Ba4B11O20F (Cmc21): calculated and measured properties

Volume. Calculations give 12.03 Å³/atom with vdW-DF3-opt2, 12.14 Å³/atom with r2SCAN, 11.88 Å³/atom with HSEsol, 12.77 Å³/atom with vdW-DF2, 12.05 Å³/atom with PBEsol, 12.59 Å³/atom with PBE, 12.61 Å³/atom with B3LYP, 12.23 Å³/atom with HSE06, 12.05 Å³/atom with SCAN, 12.24 Å³/atom with PBE0, 12 Å³/atom with r2SCAN+D4, 13.02 Å³/atom with BLYP, 11.55 Å³/atom with LDA and 12.27 Å³/atom with LAK. In the lab it is 12.04 Å³/atom (296 K, diffraction).